DFT results

compound; space group; system; theory; remark; result; experimental value
CeNbO4; No. 15; -; DFT-PBEsol; -; formation energy -3.11 eV/atom; -
AuSn; No. 123; -; PET-MAD-S 1.6 (machine-learned potential); doubtful; bulk modulus B 79 GPa; -
Mg3HgS3Se; No. 38; constrained to the Cd3HgS3Se lattice; DFT (r2SCAN); -; conduction-band effective mass 0.20 mₑ; -
Pt3Te2; No. 155; -; DFT (r2SCAN); -; "unit cell dimension a 6.755 Å; unit-cell parameter c 8.078 Å; theoretical density 13.12 g/cm3; mean NN distance 2.657 Å"; -
CsRbCa2P2; No. 99; -; DFT-PBEsol; -; harmonic mean of the directional hole effective masses 0.797 mₑ; -
Fe3Si; No. 225; ε = +2.4% along [001], all other strain components zero; DFT (r2SCAN); -; "D(E) averaged from about 0.2 eV below to about 0.2 eV above EF 0.690 states/eV per atom; average Fermi velocity 4.241 10⁵ m/s; degree of spin polarisation around EF -49.88 %; maximum local spin moment 2.739 Bohr magnetons"; unstrained Fe3Si (D0_3 (AlFe3 type), Fm-3m): ordered moment = 2.2 μB (for Fe, 0 K, C site)
CrGa; No. 119; -; optB88-vdW; -; "D(E) averaged from about 0.4 eV below to about 0.4 eV above EF 1.074 states/eV per atom; maximum local spin moment 2.309 Bohr magnetons"; -
CaMg6La; P-6m2; -; BEEF-vdW; without LO-TO splitting; highest optical phonon frequency at Γ 214 cm-1; -
InGa4PAs4; R3m; at 2 GPa; DFT (r2SCAN); -; calculated smallest direct gap 0.657 eV; -
CdHg3Se4; No. 160; -; vdW-DF2; -; bulk modulus B 34 GPa; -
Pd7Ag4; No. 12; -; SevenNet-l3i5 (machine-learned potential); -; lowest zone-center optical phonon frequency (negative if imaginary) 62.15 cm-1; -
cubic SrVO3; No. 221; shear strain of +2.25% between the [110] and [001] directions; DFT-PBEsol; -; D(E) averaged from about 0.2 eV below to about 0.2 eV above EF 0.322 states/eV per atom; -
SnSe3; P4/nmm; -; hybrid DFT (HSE06); -; "D(E) averaged from about 0.2 eV below to about 0.2 eV above EF 0.309 states/eV per atom; shear modulus (VRH average) 18.95 GPa; E_Hill 48.01 GPa; elastic modulus C11 134.4 GPa; elastic modulus C12 71.07 GPa; elastic modulus C13 7.77 GPa"; -
MgMnSi; No. 129; under uniaxial strain of -1.2% in the [001] direction; AM05+SOC; -; net magnetic moment μ 0.55 μB per atom; -
LiAl2NbO6; No. 146; -; DFT-PBEsol; -; bulk modulus B 167 GPa; -
Bi2O2Se; I4/mmm; +0.75% uniaxial strain along [100]; PBEsol+D3(BJ); -; harmonic mean of the directional hole effective masses 0.464 mₑ; unstrained Bi2O2Se (I4/mmm): hole mass = 2.41 m_e (single crystal, longitudinal, ARPES)
melilite-type Sr2MnGe2OS6; -; ferromagnetic; AM05; doubtful: it includes the strain energy of another functional's geometry; formation energy -1.20 eV/atom; -
CaY3Zn8; R3m; -; PET-OMAD-S (machine-learned potential); -; lowest zone-center optical phonon frequency (negative if imaginary) 79.50 cm-1; -
C2F6Hg2O6Se2; No. 2; under an applied pressure of 1.5 GPa; r2SCAN+D4; -; average volume per atom 14.2 Å³ per atom; -
AgAu3Ge; No. 15; constrained to the AgAu3Sn lattice; DFT-PBEsol; -; D(E) averaged from about 0.2 eV below to about 0.2 eV above EF 0.303 states/eV per atom; -
SnMo3S2Te6; No. 156; -; DFT (r2SCAN); -; D(E) averaged from about 0.4 eV below to about 0.4 eV above EF 0.239 states/eV per atom; -
Nb2SnVS8; No. 25; -; r2SCAN+D3(BJ); -; formation energy -0.90 eV/atom; -
Ca2HfTi3Ir4; No. 21; constrained to the Ca2HfZr3Ir4 lattice; DFT-PBEsol; -; D(E) averaged from about 0.2 eV below to about 0.2 eV above EF 0.872 states/eV per atom; -
V6GeSn; Pm-3; at 6 GPa; PBEsol+DMFT; -; calculated bandgap energy 0.00 eV; -